r2SCAN gives MnPd2In in Fm-3m (+3% biaxial strain in the (001) plane) a volume of 16.3 Å³/atom.

PBEsol predicts that the Fe-Pt-Ni compound FePt2Ni in P4/mmm (+0.5% [100] uniaxial strain) has a volume of 13.2 Å³/atom.

PBEsol gives the Sc-Ru-Pd compound Sc2RuPd in Fm-3m a volume of 16.5 Å³/atom.

SevenNet-l3i5 (machine-learned potential) gives the manganese phosphide MnP in Pnma a volume of 12.0 Å³/atom. In experiments on MnP (Pnma), the volume is 12.34 Å³/atom (diffraction).

PET-OMat-S (machine-learned potential) gives CdPbHg4Zn2Te8 in Cm a volume of 35.4 Å³/atom.

PBEsol predicts that AsO6P2Tl in P21 has a volume of 17.4 Å³/atom.

PBEsol predicts that the lanthanum carbide LaC2 in C2/m has a volume of 15.2 Å³/atom. As measured, LaC2 (I4/mmm) has a volume of 16.95 Å³/atom (diffraction).

r2SCAN predicts that AgGaSTe in Ima2 (under 4.5 GPa) (remark: doubtful: two programs disagree under PBEsol) has a volume of 22.0 Å³/atom.